Computed values

Formula  Space group  Case  Method  Result  observed
CaNi2Si2  I4/mmm  -  DFT (PBEsol)  E_form -0.7 eV per atom  -
body-centered cubic Rb  -  at a pressure of 4 GPa  PET-OMAD-S (machine-learned potential)  volume 48 Å³ per atom  Rb (Im-3m) at ambient pressure: volume = 88.37 Å³/atom (77 K, diffraction)